DFT results

Task: estimate the HSE06+BSE result for BiInO₂S (P4mm).
Answer: refractive index n at 589 nm with electron-hole interaction 2.906

Q: What does HSE06+BSE give for In2Si2O7 (C2/m)?
A: The refractive index n at 589 nm with electron-hole interaction is 1.822.

Task: estimate the HSE06+BSE result for Sr₂ZnO₂Br₂ (C2/m) ((100) in-plane biaxial strain of -0.5%).
Answer: refractive index n at 589 nm with electron-hole interaction 2.058

Task: estimate the HSE06+BSE result for MgTe (F-43m).
Answer: refractive index n at 589 nm with electron-hole interaction 2.760

Q: What does HSE06+BSE give for LuOH (R-3m)?
A: The refractive index n at 589 nm with electron-hole interaction is 2.306.

Q: What does HSE06+BSE give for AlN (R3m) (ε = +1.6% along [0001], all other strain components zero)?
A: The refractive index n at 589 nm with electron-hole interaction is 2.180.
Experiment gives unstrained AlN (P63mc) a refractive index of 2.15 (at 413.3 nm).

Q: What does HSE06+BSE give for Sr6SnO8 (Fm-3m)?
A: The refractive index n at 589 nm with electron-hole interaction is 1.916.

Q: What does HSE06+BSE give for Al₂Si₂O₇ (C2/m)?
A: The refractive index n at 589 nm with electron-hole interaction is 1.753.
Measurements on Al2Si2O7 (high-pressure phase) find a refractive index of 1.757 (at 589 nm, mean index, synthesised above about 100 kbar, possible OH content).

Task: estimate the HSE06+BSE result for HfSn₂GeO₈ (Cmm2).
Answer: refractive index n at 589 nm with electron-hole interaction 2.048

Q: What does HSE06+BSE give for Mg₆SiO₈ (Fm-3m)?
A: The refractive index n at 589 nm with electron-hole interaction is 1.773.

Task: estimate the G0W0+BSE result for BiNbO₄ (P2/c) (lattice fixed to that of InNbO₄).
Answer: refractive index n at 589 nm with electron-hole interaction 2.672

Q: What does HSE06+BSE give for ordered Mg₀.₅Cd₀.₅S (P-4m2)?
A: The refractive index n at 589 nm with electron-hole interaction is 2.453.

Task: estimate the HSE06+BSE result for pyrite-type SiN₂ (uniaxial [110] strain of +1.5%).
Answer: refractive index n at 589 nm with electron-hole interaction 2.356

Q: What does G0W0+BSE give for Zr₃PbO₈ (P-43m)?
A: The refractive index n at 589 nm with electron-hole interaction is 2.514.

Task: estimate the HSE06+BSE result for LaBiAl₂O₆ (R3) ((0001) in-plane biaxial strain of +3%).
Answer: refractive index n at 589 nm with electron-hole interaction 2.383

Q: What does G0W0+BSE give for ordered Sn₀.₇₅Ge₀.₂₅O₂ (P-4m2)?
A: The refractive index n at 589 nm with electron-hole interaction is 1.965.

Task: estimate the HSE06+BSE result for MgO (P4₂/mnm) (uniaxial [110] strain of -0.5%).
Answer: refractive index n at 589 nm with electron-hole interaction 1.818
When unstrained MgO (periclase, Fm-3m) is measured, the refractive index is 1.73 (single crystal, visible).

Task: estimate the G0W0+BSE result for CaTl₂I₄ (C2/m).
Answer: refractive index n at 589 nm with electron-hole interaction 2.325

Task: estimate the HSE06+BSE result for BeAg₂I₃Br (Cm).
Answer: refractive index n at 589 nm with electron-hole interaction 2.224

Q: What does HSE06+BSE give for GaAl₂N₃ (Imm2) (at 12 GPa)?
A: The refractive index n at 589 nm with electron-hole interaction is 2.264.
When GaAl2N3 (alloy, P63mc) is measured, the refractive index is 2.211 (film, along c, prism coupling at 632.8 nm).

Task: estimate the HSE06+BSE result for beta-Lu₂Si₂O₇ (under biaxial strain of +3% in the (100) plane, other dimensions fixed).
Answer: refractive index n at 589 nm with electron-hole interaction 1.843
Experimentally, Lu2Si2O7 (C2/m) has a refractive index of 1.74 (Ce-doped).

Task: estimate the HSE06+BSE result for Ba₂HfZrO₆ (P4/mmm) (under biaxial strain of -2.4% in the (001) plane, other dimensions fixed).
Answer: refractive index n at 589 nm with electron-hole interaction 2.226

Task: estimate the HSE06+BSE result for Li2InGaSe4 (I-4) (at 8 GPa).
Answer: refractive index n at 589 nm with electron-hole interaction 2.657

Task: estimate the HSE06+BSE result for LaSBr (Pmmn) (lattice fixed to that of DySBr).
Answer: refractive index n at 589 nm with electron-hole interaction 2.447

Q: What does HSE06+BSE give for chalcopyrite ZnSiN₂ (at 4.5 GPa)?
A: The refractive index n at 589 nm with electron-hole interaction is 2.323.
Experimentally, ZnSiN2 (Pna21) has a refractive index of 2.18 (film, at 676.4 nm, in the basal plane, TM guided mode, assumed to be n_y).

Task: estimate the HSE06+BSE result for Ba₂TiPbO₆ (Fm-3m).
Answer: refractive index n at 589 nm with electron-hole interaction 2.459

Task: estimate the HSE06+BSE result for ordered Ga₀.₂Al₀.₈N (I4/m) (at 8 GPa).
Answer: refractive index n at 589 nm with electron-hole interaction 2.316

Q: What does HSE06+BSE give for Zn2SiO4 (I-42m) (at 12 GPa)?
A: The refractive index n at 589 nm with electron-hole interaction is 1.812.
Experiment gives Zn2SiO4 (willemite, R-3) at ambient pressure a refractive index of 1.691 (at 589 nm).

Q: What does HSE06+BSE give for ZnHfO₃ (R-3)?
A: The refractive index n at 589 nm with electron-hole interaction is 2.163.

Task: estimate the HSE06+BSE result for rhombohedral LaAlO₃.
Answer: refractive index n at 589 nm with electron-hole interaction 2.150
In experiments on it, the refractive index is 2 (at 1240 nm, spectroscopic ellipsometry).

Task: estimate the HSE06+BSE result for Na₂InGaS₄ (I-4).
Answer: refractive index n at 589 nm with electron-hole interaction 2.387

Task: estimate the HSE06+BSE result for YSc₂AlN₄ (Pm).
Answer: refractive index n at 589 nm with electron-hole interaction 2.658